DFT results

We ran rev-vdW-DF2 on ordered W0.5Mo0.5O3 (#6) (biaxially strained by +2.4% in the (001) plane) and found that its unit-cell edge length a is 3.934 Å, its b is 3.829 Å, its unit-cell parameter c is 7.067 Å, its density ρ is 6.046 g/cm^3, its average distance from each atom to its closest neighbor is 1.793 Å and its minimum first-shell coordination distance d_min of Mo is 1.680 Å.
Experiment gives Cr4Zr2Si5 (Ibam) a = 7.635, b = 16.125, c = 5.001 Å (diffraction, on the paper's own axes). We ran PBE on Cr4Zr2Si5 (#72) and found that its unit-cell edge length a is 7.596 Å, its b is 16.10 Å and its unit-cell parameter c is 4.955 Å.
In the lab, unstrained BaTiO3 (perovskite, P4mm) shows a density of 6 g/cm³ (approximate). In the lab, unstrained BaTiO3 (tetragonal perovskite (E2_1), P4mm) shows a = 4, c = 4.03 Å. When tetragonal BaTiO3 (biaxially strained by -0.8% in the (110) plane) is calculated with r2SCAN, the unit-cell edge length a is 3.974 Å, the density ρ is 6.055 g/cm^3, the average distance from each atom to its closest neighbor is 2.097 Å and the perpendicular strain ε_⊥ along the (110) normal is 0.414 %.
We ran r2SCAN on Ta2NbVO10 (#6) and found that its unit-cell edge length a is 3.923 Å, its b is 3.780 Å, its unit-cell parameter c is 12.70 Å, its density ρ is 5.870 g/cm^3, its average distance from each atom to its closest neighbor is 1.833 Å and its β angle of the conventional unit cell is 90.00 deg.